Computed values

| Compound | Space group | Case | Theory | Volume per atom [Å^3/atom] | lab value |
|---|---|---|---|---|---|
| SnGe4C | I-4m2 | at 2 GPa | HSE | 20.0 | - |
| Cu2Sn | Fm-3m | - | WC | 18.1 | - |
| SrVF6 | R-3m | biaxially strained by +1% in the (11-20) plane | GGA-PBEsol | 12.7 | - |
| Sr4SbAs3H4 | Cm | - | GGA-PBEsol | 22.3 | - |
| TiNbGaC | P-6m2 | - | MS2 | 13.8 | - |
| α-AgAlO2 | - | biaxially strained by -0.75% in the (10-10) plane | GGA-PBEsol | 10.9 | unstrained AgAlO2 (P63/mmc): volume 11.09 Å³/atom (diffraction) |
| LaFBr2 | P6_3/mmc | under uniaxial strain of +1.5% in the [11-20] direction | rVV10 | 27.1 | - |
| Au3Cu2 | C2/m | - | PET-OMAD-S (machine-learned potential) | 14.9 | - |